We ran r²SCAN+SOC on the Ag1 Hf1 (001) surface (P4/nmm) (film thickness 19.6 Å) and found that its surface energy is 2.90 J/m2.
When Ti3Pt4Si4 (Immm) is calculated with PBEsol, the energy of formation is -0.90 eV/atom.
When the Cu2 In3 Mg3 Rh1 (10-10) surface (P-62m) (film thickness 6.6 Å) is calculated with BLYP, the work function is 3.49 eV.
We ran SevenNet-0 (machine-learned potential) on Al2 Mg3 Pd4 (P-3m1) and found that its lowest optical phonon at the zone centre (negative if imaginary) is 53.05 cm⁻¹.
When Bi1 In2 O4 Sb1 (P2/m) is calculated with RPA@r²SCAN, the energy of mixing from InBiO2 and InSbO2 in the R-3m structure is 5.822 meV/atom.
When Cs1 I4 (P2_1/c) is calculated with r²SCAN, the lattice constant a is 10.40 Å, the lattice constant b is 9.044 Å, the lattice constant c is 11.43 Å, the density is 4.337 g/cm³, the mean distance to the nearest neighbour is 3.093 Å and the β of the conventional cell is 114.1 °. Experimentally, it has a = 10.285, b = 8.981, c = 11.21 Å (single crystal, 296 K, single-crystal X-ray diffraction, on the paper's own axes).
We ran r²SCAN+SOC on an Al_Cu[0] center (13-fold site) in Ag1 Al4 Cu2 Ir1 (P3m1) (calculated in a cell of 32 atoms) and found that its density of states within about 0.4 eV of the Fermi level is 0.224 states/eV per atom.
We ran MACE-MPA-0 (machine-learned potential) on Sc4As3Se (Pm-3m) and found that its volume is 20.5 Å³/atom.